First-principles data

phenakite-type lithium selenate | r²SCAN | average volume per atom: 12 A^3/atom; vs experimental value: volume = 12.41 Å³/atom (diffraction)
C14H12B2F8N2O2 (P21/c) | r2SCAN+rVV10 | 2p orbital population per C atom (occupied states): 2.7 | barycentre of the filled part of the C 2p band referenced to the valence band edge Ev: -4.71 eV | 1s orbital population per H atom (occupied states): 0.7 | barycentre of the filled part of the H 1s band referenced to the valence band edge Ev: -5.06 eV | 2p orbital population per B atom (occupied states): 0.8 | barycentre of the filled part of the B 2p band referenced to the valence band edge Ev: -5.13 eV
AgNiF4 (P21/c) | HSE06 | highest Ni on-site moment magnitude within atom-centered spheres: 1.73 μ_B | highest Ag on-site moment magnitude within atom-centered spheres: 0.60 μ_B
Sc4NiIr2Zn (R-3m) | r²SCAN | N(EF) including spin-orbit coupling: 0.57 per eV per atom | cohesion energy calculated with SO coupling: 5.15 eV per atom